| crystal | space group | system | method | volume [Å³ per atom] | lab value |
|---|---|---|---|---|---|
| Li2SiO3 | Cmc2_1, no. 36 | - | rigid-ion Morse (force field) | 10.0 | volume 9.84 Å³/atom (diffraction) |
| Y2H2O2SeS | Pm | - | SevenNet-0 (machine-learned potential) | 18.6 | - |
| Li4CuSi | P4/mmm, no. 123 | - | AM05 | 18.5 | - |
| Be3ZnSe4 | P-43m, no. 215 | at 7.5 GPa | GFN1-xTB (tight binding) | 17.2 | - |